Computed values

Task: estimate the DFT (r2SCAN) result for ordered Hf0.75Ti0.25S in Fmm2.
Answer: DOS near EF (about ±0.4 eV) 0.145 states/eV per atom and mixing energy relative to TiS and HfS in the P-6m2 structure 6.984 meV atom⁻¹

Task: estimate the PET-OMat-S (machine-learned potential) result for the Ni2CoRu (11-20) surface in P-6m2 (6.4 Å thick film).
Answer: surface formation energy 2.4 J/m²

Task: estimate the mTASK result for a germanium-for-nitrogen substitution (Ge_{N}) (6-fold site) in HfBaN2 in P4/nmm (1-in-16 replacement).
Answer: computed largest spacing between adjacent energy levels near the Fermi level 0.888 eV and computed gap between the highest occupied and lowest unoccupied levels 0.000 eV
Experiment gives undoped HfBaN2 (P4/nmm) a band gap of 2.17 eV (polycrystal, optical absorption edge).

Q: What does r2SCAN+SOC give for the Ir2Si (010) surface in Pnma (4.0 Å thick film) (remark: doubtful: it includes the strain energy of another functional's geometry)?
A: The surface formation energy is 2.4 J/m².

Q: What does AM05 give for the (0001) surface of Ca3Mg4 in P63/m (8.2 Å film)?
A: The DOS near EF (about ±0.2 eV) is 0.910 states/eV per atom.

Task: estimate the DFT (PBEsol) result for a chromium-for-tungsten substitution (Cr_{W}) in Ti2WSiC4 in P3m1 (1-in-4 replacement).
Answer: net magnetic moment of the simulation cell (spin only) 2.012 Bohr magnetons and largest local magnetic moment (spin contribution) 1.407 Bohr magnetons

Task: estimate the MGGAC result for the (100) surface of Ni2CuAl in I-4m2 (3.6 Å film).
Answer: work function Φ 4.6 eV

Q: What does PET-OMat-S (machine-learned potential) give for Mg3ZnLa4Sn4 in C2/m?
A: The polycrystalline shear modulus in the Voigt-Reuss-Hill approximation is 31.28 GPa, the aggregate Young's modulus Y (VRH) is 77.59 GPa, the largest normal-mode wavenumber at the simulation cell's Brillouin-zone center is 232.0 cm-1, the mixing energy relative to MgLaSn and ZnLaSn in the I4/mmm structure is 4.47 meV atom⁻¹, the ν_VRH is 0.240 and the longitudinal sound speed in the polycrystalline material is 4.011 km s⁻¹.